Within r2SCAN meta-GGA, Sn3CGe2 (space group P-4m2, no. 115) (-0.75% uniaxial strain along [001]) is found to have a lattice constant a of 4.078 Å, a c-axis lattice parameter of 17.31 Å, a density ρ of 5.922 g/cm^3, a mean NN distance of 2.460 Å, a minimum first-shell coordination distance d_min of Sn of 2.331 Å and a largest Sn–ligand distance in the first coordination shell of 2.595 Å. H2V2O5 (space group C2/m, no. 12) (+2.4% biaxial strain in the (001) plane) was studied in r2SCAN meta-GGA, where its lattice constant a equals 12.27 Å, its b equals 2.946 Å, its c-axis lattice parameter equals 4.857 Å, its density ρ equals 3.480 g/cm^3, its mean NN distance equals 1.392 Å and its minimum first-shell coordination distance d_min of O equals 1.011 Å. When H2V2O5 (C2/m) is measured, a = 12.208, b = 2.997, c = 4.84 Å (nanostructure, powder X-ray diffraction, on the paper's own axes). Within r2SCAN meta-GGA, A15 Ta3Au (space group Pm-3n) (-1% biaxial strain in the (111) plane) is found to have a lattice constant a of 5.205 Å, a density ρ of 17.43 g/cm^3, a mean NN distance of 2.678 Å, a minimum first-shell coordination distance d_min of Ta of 2.603 Å, a largest Ta–ligand distance in the first coordination shell of 3.240 Å and a lattice strain perpendicular to the (111) planes of 1.390 %. In the lab, unstrained Ta3Au (A15, Pm-3n) shows a = 5.224 Å. Within DFT (PBEsol), CrMn2Pd (space group Fm-3m, no. 225) (remark: doubtful) is found to have a lattice constant a of 5.945 Å, a density ρ of 8.482 g/cm^3 and a mean NN distance of 2.574 Å. MnCoPd2Ni8 (space group I4mm, no. 107) was studied in r2SCAN meta-GGA, where its lattice constant a equals 3.631 Å, its c-axis lattice parameter equals 21.18 Å, its density ρ equals 9.472 g/cm^3 and its mean NN distance equals 2.479 Å. Within DFT (PBEsol), Fe2Pt2Ni3 (space group Cmmm) (+1% uniaxial strain along [100]) is found to have a lattice constant a of 3.881 Å, a b of 17.13 Å, a c-axis lattice parameter of 2.586 Å, a density ρ of 13.10 g/cm^3, a mean NN distance of 2.427 Å and a minimum first-shell coordination distance d_min of Pt of 2.519 Å. Zr4GaCdC2 (space group P-6m2, no. 187) was studied in r2SCAN meta-GGA, where its lattice constant a equals 3.333 Å, its c-axis lattice parameter equals 14.72 Å, its density ρ equals 6.695 g/cm^3 and its mean NN distance equals 2.498 Å. Os2PO5 (space group I4_1/amd, no. 141) was studied in r2SCAN meta-GGA, where its lattice constant a equals 5.426 Å, its c-axis lattice parameter equals 12.77 Å, its density ρ equals 8.682 g/cm^3, its mean NN distance equals 1.742 Å, its minimum first-shell coordination distance d_min of P equals 1.530 Å and its largest P–ligand distance in the first coordination shell equals 1.530 Å. Within r2SCAN+D3(BJ), BaP2O4H4 (space group Ccce) (+1% uniaxial strain along [001]) is found to have a lattice constant a of 6.247 Å, a b of 14.82 Å, a c-axis lattice parameter of 6.178 Å, a density ρ of 3.103 g/cm^3, a mean NN distance of 1.567 Å and a minimum first-shell coordination distance d_min of P of 1.403 Å. Measurements on BaP2O4H4 (Ccce) find a = 6.239, b = 15.584, c = 6.173 Å (296 K, diffraction, on the paper's own axes). Measurements on unstrained BaP2O4H4 (phase not stated) find a density of 2.9 g/cm³ (powder). Within PBE+U, Gd7Cu8Ge10 (space group Cmmm) is found to have a lattice constant a of 6.747 Å, a b of 32.34 Å and a c-axis lattice parameter of 4.282 Å. Al4Zr2C5 (space group R-3m, no. 166) was studied in r2SCAN meta-GGA, where its lattice constant a equals 3.341 Å, its c-axis lattice parameter equals 41.00 Å, its density ρ equals 4.405 g/cm^3, its mean NN distance equals 2.090 Å, its minimum first-shell coordination distance d_min of Zr equals 2.360 Å and its largest Zr–ligand distance in the first coordination shell equals 2.383 Å. Within r2SCAN meta-GGA, Ba3CaLa2N4 (space group Pm, no. 6) (at 3 GPa) is found to have a lattice constant a of 6.479 Å, a b of 3.735 Å, a c-axis lattice parameter of 10.19 Å, a density ρ of 5.408 g/cm^3, a mean NN distance of 2.572 Å and a minimum first-shell coordination distance d_min of La of 2.587 Å. HfS2 (space group R-3m, no. 166) was studied in r2SCAN+rVV10, where its lattice constant a equals 3.625 Å, its c-axis lattice parameter equals 35.59 Å, its density ρ equals 5.968 g/cm^3 and its mean NN distance equals 2.537 Å. When HfS2 (hexagonal, P-3m1) is measured, the density is 6 g/cm³. Within HSE06 hybrid DFT, CsCaP (space group P4/nmm) is found to have a lattice constant a of 5.093 Å, a c-axis lattice parameter of 8.106 Å, a density ρ of 3.222 g/cm^3 and a mean NN distance of 3.164 Å. Within r2SCAN meta-GGA, K2LiAg3V2O8 (space group P-4, no. 81) (+1% biaxial strain in the (001) plane) is found to have a lattice constant a of 5.698 Å, a c-axis lattice parameter of 7.211 Å, a density ρ of 4.529 g/cm^3, a mean NN distance of 1.991 Å, a minimum first-shell coordination distance d_min of Ag of 2.268 Å and a largest Ag–ligand distance in the first coordination shell of 2.345 Å. Within r2SCAN+D3(BJ), CdI2-type ZrTe2 is found to have a lattice constant a of 3.983 Å, a c-axis lattice parameter of 6.706 Å, a density ρ of 6.243 g/cm^3, a mean NN distance of 2.902 Å, a minimum first-shell coordination distance d_min of Zr of 2.902 Å and a largest Zr–ligand distance in the first coordination shell of 2.902 Å. When it is measured, a = 3.94 Å (CdI2 type) and the density is 6.38 g/cm³.